Calculations on Eu2PtBi [Cmcm] with r²SCAN yield a maximum magnetic moment on an individual atom of 6.76 μ_B, a saturation magnetic polarisation Js of 0.00 T, an absolute value of the spin polarization at EF of 0.0 % and an energy gain of the FM state over the most stable alternative spin configuration of -4 meV per magnetic atom.
Calculations on Mn3WO6 [R3] with PBE yield a maximum magnetic moment on an individual atom of 3.93 μ_B, a saturation magnetic polarisation Js of 0.00 T and an energy gain of the FM state over the most stable alternative spin configuration of -119 meV per magnetic atom. Experiment gives it an ordered moment of 4.2 μB (Ni3TeO6-type, for Mn, 5 K, neutron powder diffraction).